First-principles data

Q: What does vdW-DF-C09 give for HgFeO (space group C2/m, monoclinic) (ferromagnetic configuration)?
A: The calculated band-gap energy is 0.00 eV.

Task: estimate the HSE06+D3 result for C11H17NO3 (space group P1, triclinic).
Answer: calculated band-gap energy 5.88 eV

Q: What does evGW@r2SCAN give for ZnBa3Se4 (space group R-3c, rhombohedral) (uniaxial [0001] strain of -0.8%)?
A: The calculated band-gap energy is 3.14 eV.

Q: What does r²SCAN give for Pu2C3-type Y2C3 (uniaxial [110] strain of -3%)?
A: The calculated band-gap energy is 0.00 eV.
In the lab, unstrained Y2C3 (I-43d) shows a band gap of 0 eV (a metal, no gap).

Q: What does LDA give for TlCdLi2 (space group F-43m, cubic)?
A: The calculated band-gap energy is 0.00 eV.

Q: What does r²SCAN give for CoMnV6 (space group Cmmm, orthorhombic) (-0.75% (010) biaxial strain)?
A: The calculated band-gap energy is 0.00 eV.

Task: estimate the optB88-vdW result for NiCu3Ti2 (space group Cmmm, orthorhombic).
Answer: calculated band-gap energy 0.00 eV

Q: What does PBEsol give for ordered K0.6Na0.4Br (space group I4/mmm, tetragonal) (lattice fixed to that of K3In2Br5)?
A: The calculated band-gap energy is 3.82 eV.

Task: estimate the TPSS result for Pb3BeS4 (space group P-43m, cubic).
Answer: calculated band-gap energy 0.00 eV

Task: estimate the TM result for Ru2PtNiAl4 (space group P4mm).
Answer: calculated band-gap energy 0.00 eV

Q: What does AM05 give for La4Ge2SSe (space group Cmmm) (at 2 GPa)?
A: The calculated band-gap energy is 0.00 eV.

Q: What does r²SCAN give for Au3Pd4Ta (space group I4/mmm, tetragonal)?
A: The calculated band-gap energy is 0.00 eV.

Q: What does HSE06 give for TaNb3Pt8 (space group Immm)?
A: The calculated band-gap energy is 0.00 eV.

Q: What does r²SCAN give for Hf3VRh4 (space group I4/mmm)?
A: The calculated band-gap energy is 0.00 eV.

Task: estimate the HSE06 result for SiC2O4 (space group C2/c, monoclinic).
Answer: calculated band-gap energy 2.68 eV

Q: What does r²SCAN give for ordered Sn2Ge0.5Si0.5C (space group Pm, monoclinic) (uniaxial [100] strain of +3%)?
A: The calculated band-gap energy is 0.00 eV.

Q: What does HSE06 give for Rh3PO7 (space group R3m, rhombohedral) (lattice fixed to that of Co3PO7)?
A: The calculated band-gap energy is 0.00 eV.

Task: estimate the HSE06 result for Ti3NbCoAl5 (space group P4mm).
Answer: calculated band-gap energy 0.00 eV

Q: What does HSE06 give for CoCa3O (space group Pm-3m, cubic) (uud state)?
A: The calculated band-gap energy is 0.00 eV.

Q: What does PBEsol give for Al12Ru3Fe (space group Amm2, orthorhombic) (-0.75% (001) biaxial strain)?
A: The calculated band-gap energy is 0.00 eV.

Task: estimate the PBEsol result for MnFe8Pt3Pd4 (space group P4mm).
Answer: calculated band-gap energy 0.00 eV

Q: What does HSE06+D3(BJ) give for C5H5NTe3 (space group P-1, triclinic)?
A: The calculated band-gap energy is 0.86 eV.

Q: What does MGGAC give for rhombohedral BiAgSe2 (space group R-3m, rhombohedral)?
A: The calculated band-gap energy is 0.91 eV.
In the lab, BiAgSe2 (P-3m1) shows a band gap of 0.6 eV (at an unstated temperature).

Q: What does HSE06 give for Ga2In3N2Sb3 (space group C2, monoclinic)?
A: The calculated band-gap energy is 0.00 eV.